(10-11)-oriented CaZn2P2 surface (P-3m1), Zn termination above P, from the bulk band edges
functional: r2SCAN meta-GGA
ionization potential: 3.94 eV
experimental value: CaZn2P2 (P-3m1): ionisation energy = 5 eV (powder, photoelectron yield spectroscopy)

Gd6MoO12 (R-3), (0001) surface, ending in 3 O over 3 O and 3 Gd, from the bulk band edges
functional: r2SCAN meta-GGA
ionization potential: 5.97 eV

(0 0 1)-oriented Y(SeO3)F surface (P21/m), O termination above Se, from the bulk band edges
functional: r2SCAN meta-GGA
ionization potential: 6.93 eV

(0 1 0)-oriented indium monosulfide surface (Pnnm), S termination above In, from the bulk band edges
functional: HSE06 hybrid DFT
ionization potential: 7.10 eV

(11-20)-oriented CdAlBiTe surface (R3m), CdAlBiTe termination above CdAlBiTe, from the bulk band edges
functional: HSE06 hybrid DFT
ionization potential: 4.97 eV

(2 1 1)-oriented CsCl-type barium selenide surface, BaSe termination above BaSe, from the bulk band edges
functional: HSE06 hybrid DFT
ionization potential: 4.42 eV
experimental value: BaSe (cubic, Fm-3m): ionisation energy = 4.7 eV (298 K, photoelectric threshold)

(0 0 1)-oriented CuAl2AsSe2 surface (I-4m2), a half-occupied layer of Cu termination above Se, from the bulk band edges
functional: r2SCAN meta-GGA
ionization potential: 4.82 eV

(1 0 2)-oriented MgGa2SiAs4 surface (I-42m), MgGa2SiAs4 termination above MgGa2SiAs4, from the bulk band edges
functional: r2SCAN meta-GGA
ionization potential: 5.30 eV

(0001)-oriented Na3InCl6 surface (P-31c), Na termination above 3 Cl, from the bulk band edges
functional: r2SCAN+rVV10
ionization potential: 9.22 eV

(1 1 0)-oriented calcium molybdate surface (I41/amd), 2 O termination above CaMo, from the bulk band edges
functional: r2SCAN meta-GGA
ionization potential: 8.24 eV

(0 0 1)-oriented ferrous pyrophosphate surface (P-1), 2 O termination above Fe, from the bulk band edges
functional: HSE06 hybrid DFT
ionization potential: 6.16 eV

(2 1 0)-oriented cubic potassium manganese fluoride surface, MnF2 termination above KF, from the bulk band edges
functional: HSE06 hybrid DFT
ionization potential: 5.74 eV

(1 1 0)-oriented ordered Cd0.75Zn0.25O surface (Pmn21), ZnO termination above CdO, from the bulk band edges
functional: r2SCAN meta-GGA
ionization potential: 6.06 eV

AgCd2InS4 (Cm), (010) surface, ending in AgCd2InS4 over AgCd2InS4, from the bulk band edges
functional: r2SCAN+rVV10
ionization potential: 5.55 eV

(1 1 0)-oriented tantalum pentoxide surface (Pmmn), O termination above TaO, from the bulk band edges
functional: HSE06 hybrid DFT
ionization potential: 7.67 eV

Cu2MgO4 (I41/a), (211) surface, ending in O over O and MgO, from the bulk band edges
functional: HSE06 hybrid DFT
ionization potential: 7.85 eV

Ag2InGaSe4 (I-4), (110) surface, ending in AgGaSe2 over Se, from the bulk band edges
functional: r2SCAN+rVV10
ionization potential: 5.69 eV

(0 0 1)-oriented MgCdSn2P4 surface (I-4), a half-occupied layer of CdSn termination above 2 P, from the bulk band edges
functional: r2SCAN+rVV10
ionization potential: 4.69 eV

Sr3B2S6 (C2/c), (110) surface, ending in Sr over S, from the bulk band edges
functional: HSE06 hybrid DFT
ionization potential: 4.97 eV

(1 0 -1)-oriented CaYAuTe3 surface (P21/m), Ca termination above Te, from the bulk band edges
functional: r2SCAN+rVV10
ionization potential: 3.87 eV

(1 0 0)-oriented chromium arsenate surface (Imma), 2 O (out of 3 O) termination above 2 O, Cr2As2, 2 O, 3 O and CrAsO2, from the bulk band edges
functional: HSE06 hybrid DFT
ionization potential: 8.51 eV

(11-20)-oriented Sr4PdO6 surface (R-3c), 2 Sr termination above 2 O, from the bulk band edges
functional: r2SCAN meta-GGA
ionization potential: 3.63 eV

ramanite-(Rb) (RbB5O6(OH)4·2H2O), (0 1 0) surface plane, H termination above H, from the bulk band edges
functional: r2SCAN+rVV10
ionization potential: 6.95 eV

(0 1 0)-oriented vanadium oxytrifluoride surface (P21/c), O termination above F and F, from the bulk band edges
functional: r2SCAN+rVV10
ionization potential: 10.18 eV